Computed values

compound & symmetry & case & method & atomic volume [Å³ per atom] & measured \\
\hline
MoP$_2$ (molybdenum diphosphide) & No. 36 & ε_[100] = -0.5%, uniaxial & r2SCAN & 14.7 & - \\
half-Heusler NbIrGe & - & - & optB88-vdW & 18.4 & NbIrGe (Pnma): volume = 15.52 Å³/atom (diffraction) \\
SrAu2P & I-4m2 & - & r2SCAN & 23.0 & - \\
RbNbF3 & Pm-3m & - & PET-OMat-S (machine-learned potential) & 17.9 & - \\
1T-molybdenum ditelluride & - & - & r2SCAN+rVV10 & 25.8 & MoTe2 (P63/mmc): volume = 24.96 Å³/atom (diffraction) \\
W$_2$Si (tungsten silicide) & No. 140 & - & PET-MAD-S 1.6 (machine-learned potential) & 14.4 & - \\
ordered Sn$_{0.7}$Si$_{0.3}$ & No. 160 & - & PET-OMAD-S (machine-learned potential) & 29.9 & - \\
Ca2Ag6AlGa3 & P-6m2 & - & PBEsol & 19.3 & - \\
CuHg2GaS4 & I-4 & - & PET-OMAD-S (machine-learned potential) & 21.5 & - \\
ScZrGe$_2$As$_2$ & No. 99 & - & r2SCAN & 19.1 & - \\
TaMo$_2$Si$_2$C$_5$ & No. 156 & - & r2SCAN+SOC & 12.1 & - \\
LaCr2Si2C & P4/mmm & -0.5% uniaxial strain along [001] & LDA & 13.8 & - \\
HgRh2NiC & P4/mmm & - & r2SCAN & 13.0 & - \\
Cs$_2$PdH$_6$ (cesium palladium hydride) & No. 225 & 3 GPa & PET-MAD-S 1.6+D3(BJ) (machine-learned potential) & 16.7 & - \\
intermetallic ErCoCu & No. 74 & - & PBEsol & 14.9 & - \\
TiMo$_5$Sb$_2$ (titanium molybdenum antimonide) & No. 115 & - & r2SCAN+SOC & 16.5 & - \\
Sn5Ge3Si2 & Cm & - & LDA & 26.6 & - \\
Fe$_9$Ge (iron germanide) & No. 12 & 10 GPa & HSE06 & 11.7 & - \\
hcp silver & No. 194 & - & WC & 16.8 & volume = 17.81 Å³/atom (diffraction) \\
YRu$_2$P$_2$ (yttrium ruthenium phosphide) & No. 69 & - & r2SCAN & 15.6 & - \\
CsRbAs2F8 & C2 & - & LDA & 17.8 & - \\
Zr2CO & R-3m & - & MACE-MPA-0 (machine-learned potential) & 12.7 & - \\
Li$_2$BiSbTe$_4$ & No. 10 & - & r2SCAN+D3(BJ) & 28.4 & - \\
GaAlNP & No. 156 & 3 GPa & LDA & 14.8 & - \\
Ge2Sn & Imm2 & - & r2SCAN & 26.7 & - \\
GaAsSSe$_3$ & No. 1 & - & r2SCAN & 27.0 & - \\
Y$_2$GaSi$_2$ (yttrium gallium silicide) & No. 71 & - & HSE12s & 20.3 & - \\
Mg3ZnTe4 & P-43m & - & PBEsol & 32.0 & - \\
LaYMo$_2$N$_6$ (lanthanum yttrium molybdenum nitride) & No. 38 & -2.25% (010) biaxial strain & SevenNet-0 (machine-learned potential) & 14.3 & - \\
VRuGe (vanadium ruthenium germanide) & No. 187 & - & PBEsol & 13.8 & - \\
ordered Mg$_{0.25}$Zn$_{0.75}$O & No. 156 & ε_[0001] = +0.75%, uniaxial & rigid-ion Morse (force field) & 11.8 & - \\
ordered InP$_{0.4}$Sb$_{0.6}$ & No. 44 & - & PET-MAD-S 1.6 (machine-learned potential) & 30.9 & - \\